Measurements on WN (hexagonal, P-6m2) find a density of 15940 kg/m³. WN (No. 194) was studied in PBEsol, where its density equals 16.52 g/cm³, its mean distance to the nearest neighbour equals 2.175 Å, its lattice constant a equals 2.825 Å, its lattice constant c equals 5.756 Å and its mean distance from the W site to its 6 nearest neighbours equals 2.175 Å.
Mg3SeTe2 (No. 156) was studied in MACE-MPA-0 (machine-learned potential), where its bulk modulus equals 41 GPa.
As measured, SbSeBr (Pnma) has a density of 5.57 g/cm³ (298 K, X-ray). As measured, SbSeBr (Pnma) has a = 8.321, b = 4.017, c = 10.23 Å (film, X-ray diffraction, on the paper's own axes). Within PBE+D3(BJ), SbSeBr (No. 62) is found to have a density of 5.519 g/cm³, a mean distance to the nearest neighbour of 2.763 Å, a lattice constant a of 8.260 Å, a lattice constant b of 3.997 Å, a lattice constant c of 10.23 Å and a mean distance from the Sb site to its 5 nearest neighbours of 2.834 Å.
Within PBEsol, NiTa2O6 (No. 2) ((001) biaxial strain, ε = -1%) is found to have a magnetic moment of 0.2 μB/atom.
Within PBEsol, CoNi3Si8 (Cmmm) (-0.8% uniaxial strain along [010]) is found to have a longest distance from Ni to its first shell of neighbours of 2.338 Å and a mean transverse strain of 0.314 %.
Pb2ZrSnO6 (P4mm) was studied in PBE (remark: doubtful: it includes the strain energy of another functional's geometry), where its formation energy equals -1.9 eV/atom.
Ge5SiP6 (Cm) (+1.2% uniaxial strain along [100]) was studied in PBE0@PBE, where its computed band gap equals 1.3 eV.
Within PBE, ordered LiCl0.8Br0.2 (No. 166) is found to have a lowest optical phonon at the zone centre (negative if imaginary) of 53.92 cm⁻¹.
Within PBE, BaFeCoAs2 (No. 119) ((001) biaxial strain, ε = +1%) is found to have a density of states within about 0.2 eV of the Fermi level of 0.589 states/eV per atom, an energy relative to the unstrained cell of 1.745 meV/atom and a mean in-plane stress, positive in tension of 1.392 GPa.
Within PBEsol, alpha-ThSi2-type LaSi2 (I41/amd) is found to have a volume of 21 Å³/atom.
Within PET-OMAD-S (machine-learned potential), ordered In0.5Al0.5Sb (No. 156) is found to have a lowest optical phonon at the zone centre (negative if imaginary) of 39.67 cm⁻¹.
beta-LiAl (Fd-3m) (at 5 GPa) was studied in LDA, where its density of states within about 0.2 eV of the Fermi level equals 0.160 states/eV per atom and its mean Fermi velocity equals 5.248 10⁵ m/s.
Experiment gives unstrained CoPd (phase not stated) a saturation moment per atom of 1.16 μB. CoPd (No. 65) (uniaxial [001] strain of -2%) was studied in PBEsol, where its magnetic moment equals 1.1 μB/atom.
Within PBE, C15b Laves phase MgCu4Sn (uniaxial [110] strain of +0.75%) is found to have a computed band gap of 0.0 eV.
Within SevenNet-0 (machine-learned potential), KIF2 (No. 166) is found to have a lowest optical phonon at the zone centre (negative if imaginary) of 41.33 cm⁻¹.
InGaAl2Se6 (No. 146) was studied in MACE-MPA-0 (machine-learned potential), where its bulk modulus equals 59 GPa.
Within GLLB-SC, Zn2As3I (C2/c) (+1.5% uniaxial strain along [010]) is found to have a computed smallest direct gap of 1.755 eV.
Within PBEsol, MnFe2Ni9 (No. 123) ((001) biaxial strain, ε = +2.25%) is found to have a computed band gap of 0.0 eV.
Within PBE, AuGaBi2 (P4/mmm) is found to have a density of 11.35 g/cm³, a mean distance to the nearest neighbour of 3.197 Å, a lattice constant a of 5.070 Å, a lattice constant c of 3.897 Å and a mean distance from the Au site to its 12 nearest neighbours of 3.327 Å.
Within PBEsol, ordered In0.75Ga0.25Se (No. 121) (uniaxial [001] strain of +1.5%) is found to have a volume of 26 Å³/atom.
Within MACE-MPA-0 (machine-learned potential), rock-salt TmP (remark: not the ground state) is found to have a volume of 22 Å³/atom.
BaPbOS (R3m) was studied in HSE06@PBE, where its computed band gap equals 2.7 eV.
NaTiNCl (No. 160) was studied in PET-OMat-S (machine-learned potential), where its volume equals 15 Å³/atom.
Within PBEsol, C36 NbCo2 (uniaxial [1-100] strain of +1.6%) is found to have a density of states within about 0.4 eV of the Fermi level of 1.503 states/eV per atom, an energy relative to the unstrained cell of 3.149 meV/atom and a uniaxial stress, positive in tension of 5.213 GPa.
When MgF2 (P42/mnm) is measured, the highest zone-centre phonon is 511.2 cm⁻¹ (rutile, single crystal, 300 K, Raman spectroscopy). Within SevenNet-0 (machine-learned potential), rutile MgF2 (P42/mnm) (remark: without LO-TO splitting) is found to have a highest zone-center phonon of 467 cm-1.
VNbC2 (P4/mmm) was studied in PBE, where its lowest optical phonon at the zone centre (negative if imaginary) equals 217.3 cm⁻¹.
As measured, NbAs (tetragonal, I41md) has a density of 7.93 g/cm³. NbAs (No. 194) was studied in r2SCAN, where its density equals 7.803 g/cm³, its mean distance to the nearest neighbour equals 2.631 Å, its lattice constant a equals 3.492 Å, its lattice constant c equals 13.53 Å and its mean distance from the As site to its 6 nearest neighbours equals 2.631 Å.
Within PET-OMat-S (machine-learned potential), SnOS (No. 198) (uniaxial [110] strain of +2%) is found to have an energy relative to the unstrained cell of 0.928 meV/atom and a uniaxial stress, positive in tension of 0.948 GPa.
Sr2TiMnO6 (No. 225) (applied [001]–[110] shear of +5.4%) was studied in LDA, where its mean distance to the nearest neighbour equals 2.025 Å, its shortest distance from Sr to its first shell of neighbours equals 2.626 Å and its longest distance from Sr to its first shell of neighbours equals 2.747 Å.
Within PET-OMat-S (machine-learned potential), Ni3In3Sn2 (Pm) is found to have a bulk modulus of 71 GPa.
NbMo3 (No. 10) was studied in SCAN, where its density of states within about 0.2 eV of the Fermi level equals 0.456 states/eV per atom and its mean Fermi velocity equals 7.500 10⁵ m/s.
VOCl (No. 13) was studied in SCAN (remark: doubtful: the gap is so narrow that the bands may be inverted), where its hole mass (harmonic mean over directions) equals 3.266 m_e.